First-principles data

TPSS predicts that Pt2Ge (P63/mmc) (on the lattice of Ni2Ge) has a density of states within about 0.2 eV of the Fermi level of 0.389 states/eV per atom.
PBEsol predicts that NbZrCN (#123) (-0.5% [001] uniaxial strain) has a density of states within about 0.2 eV of the Fermi level of 0.356 states/eV per atom, a mean Fermi velocity of 7.912 10⁵ m/s, an energy relative to the unstrained cell of 0.676 meV/atom and a uniaxial stress, positive in tension of -3.441 GPa.
MACE-MPA-0 (machine-learned potential) gives VHfCSi (#160) (remark: without LO-TO splitting) a top optical phonon of 483 cm-1.
In experiments on WO3 (P4/ncc), the volume is 13.74 Å³/atom (diffraction). r2SCAN gives α-WO₃ (#130) a volume of 14 Å³/atom.
HSE06 gives RuPbSr₂O₆ (#123) a net moment of 0.3 μB/atom.
PBEsol predicts that ordered SrZr₀.₅Ti₀.₅O₃ (#87) has a lattice constant a of 5.618 Å, a lattice constant c of 8.085 Å, a density of 5.340 g/cm³, a mean distance to the nearest neighbour of 2.099 Å, a shortest distance from Zr to its first shell of neighbours of 2.078 Å and a longest distance from Zr to its first shell of neighbours of 2.078 Å.
PBEsol predicts that SnAg₃ (#221) has a lowest optical phonon at the zone centre (negative if imaginary) of 90.29 cm⁻¹.
SevenNet-l3i5 (machine-learned potential) gives W₂TaN₃ (#164) (remark: without LO-TO splitting) a top optical phonon of 632 cm-1.
LDA gives Fe4Ni (Fmmm) an energy of formation of 0.0 eV/atom.
PET-OMat-S+D3(BJ) (machine-learned potential) predicts that Na₂HCl (#166) (-1% (10-10) biaxial strain) has an energy relative to the unstrained cell of 0.569 meV/atom and a mean in-plane stress, positive in tension of -0.515 GPa.
RPBE predicts that CuAl2SiO6 (P-6m2) (at 3 GPa) has a density of states within about 0.2 eV of the Fermi level of 0.146 states/eV per atom.
MACE-MPA-0 (machine-learned potential) gives Sn₄Au₂NiPd (#164) an elastic constant C44 of 34.17 GPa, a Poisson's ratio (Hill average) of 0.355, a longitudinal speed of sound in a polycrystal of 3.479 km/s, a transverse speed of sound in a polycrystal of 1.651 km/s and an elastic Debye temperature of 199.6 K.
PBEsol gives ordered Ge₀.₅Si₀.₅O₂ (#18) (+1.2% (100) biaxial strain) a lowest optical phonon at the zone centre (negative if imaginary) of 231.9 cm⁻¹, a mean electronic relative permittivity of 4.029 and a long-wavelength refractive index (mean over directions) of 2.007.
r2SCAN gives SnAl₁₀InBa₁₀ (#25) a volume of 33 Å³/atom.
PBEsol predicts that Sn₂ZrPb₃O₉ (#123) has an energy of formation of -1.8 eV/atom.
PBEsol gives NiPt₂Co (#65) (under biaxial strain of +2% in the (010) plane, other dimensions fixed) a net moment of 0.9 μB/atom.
r2SCAN+D3(BJ)-ATM gives rock-salt TiN (Fm-3m) (+2% uniaxial strain along [001], other dimensions held) a lowest optical phonon at the zone centre (negative if imaginary) of 471.4 cm⁻¹.
GFN1-xTB (tight binding) predicts that AlGa₂PAs₂ (#119) (-3.6% (100) biaxial strain) has an energy relative to the unstrained cell of 23.40 meV/atom and a mean in-plane stress, positive in tension of -4.663 GPa.
PBE+D3(BJ) gives ordered Mg₀.₄Zn₀.₆O (#44) (+2% [100] uniaxial strain) a mean electron mass of 0.25 m_e.
PBEsol gives Sc3NO3 (R-3m) a mean electron mass of 0.62 m_e.
WC gives ordered Mg₀.₅Zn₀.₅Se (#166) (-2% [0001] uniaxial strain) (remark: doubtful: the gap is so narrow that the bands may be inverted) a mean electron mass of 0.21 m_e.
LDA predicts that InGaSb2 (P3m1) (+1.5% shear strain between [11-20] and [1-100]) has an energy relative to the unstrained cell of 0.471 meV/atom and a shear stress of 0.358 GPa.
PET-MAD-S 1.6 (machine-learned potential) gives In2CuSn (P21/m) (remark: without LO-TO splitting) a top optical phonon of 182 cm-1.
PBEsol predicts that NbWV2O8 (Cmm2) (+1.2% biaxial strain in the (100) plane) has a lattice constant a of 6.584 Å, a lattice constant b of 6.770 Å, a lattice constant c of 5.786 Å, a density of 6.524 g/cm³, a mean distance to the nearest neighbour of 1.942 Å and a shortest distance from V to its first shell of neighbours of 1.907 Å.
PBE predicts that Cu₅Ni₃ (#10) (-1.5% (010) biaxial strain) has a longest distance from Ni to its first shell of neighbours of 2.568 Å and a strain normal to the (010) plane of 1.544 %.
In the lab, unstrained ZnS (4-layer polytype, P63mc) shows a volume of 19.81 Å³/atom (diffraction). MACE-MPA-0+D3(BJ) (machine-learned potential) predicts that 4H-ZnS (#186) (+1.6% (0001) biaxial strain) has a volume of 20 Å³/atom.
PET-OMat-S (machine-learned potential) predicts that SnCdNa₂ (#194) (remark: without LO-TO splitting) has a top optical phonon of 157 cm-1.
MACE-MPA-0 (machine-learned potential) predicts that CuBa₂HgO₄ (#123) (-1.5% (001) biaxial strain) has a volume of 19 Å³/atom.
PBE gives ordered InSe₀.₁₂₅S₀.₁₂₅Te₀.₇₅ (#35) a volume of 33 Å³/atom.
r2SCAN gives SnAlBa (#187) an elastic Debye temperature of 260.4 K.
PBE gives Nb5MoN6 (P-6m2) (remark: doubtful: it includes the strain energy of another functional's geometry) an energy of formation of -1.0 eV/atom.
LDA predicts that Bi3SbSeTe5 (Cm) has a volume of 31 Å³/atom.